DFT results

compound & space group & case & method & theoretical VBM–CBM gap [eV] & lab value \\
\hline
Li2HgSiSSe3 & Cm & Cm order with 50% unlike pairs & HSE06 & 2.77 & - \\
PtNi & #166 & FM ordering & BEEF-vdW & 0.00 & Pt0.5Ni0.5 (alloy, disordered fcc, Fm-3m): band gap = 0 eV (a metal, no gap) \\
SrMgCoGa₂ & #123 & magnetic moments reversed on every other (001) plane & r2SCAN & 0.00 & - \\
Ni2Nb2Si3Ge & P4mm & - & r2SCAN & 0.00 & - \\
C₁₈H₁₀Cl₂O₂Te₂ & #14 & - & DSH & 2.56 & - \\
BaSrCa2Zn4Si4 & C2/m & - & SCAN & 0.00 & - \\
1T'-TaTe₂ & #12 & under biaxial strain of -3% in the (100) plane & rev-vdW-DF2 & 0.00 & unstrained TaTe2 (C2/m): band gap = 0 eV (metallic, no gap) \\
K2SrPbSi2O7 & P3 & - & MN12-SX & 4.37 & - \\
Ag₃AuZn₂O₈ & #2 & constrained to the Ag₃AuCd₂O₈ lattice & evGW0@r²SCAN & 2.09 & - \\
hexagonal Sb₂Te & - & sheared by +3% between the [112̄0] and [11̄00] axes & HSE06+D3(BJ) & 0.00 & - \\
MgHg₃Se₂Te₂ & #65 & - & LDA & 0.00 & - \\
PbSbSe₂I & #12 & - & HSE12 & 1.53 & - \\
La₂Ni₂O₅ & #15 & - & TM & 0.00 & - \\
Al7PAs2Sb4 & R3m & - & r²SCAN0 & 1.95 & - \\
WRuNi2Ge2 & P4mm & - & HSE06 & 0.00 & - \\
cubic ReO₃ & #221 & - & r2SCAN & 0.00 & band gap = 0 eV (a metal, no gap) \\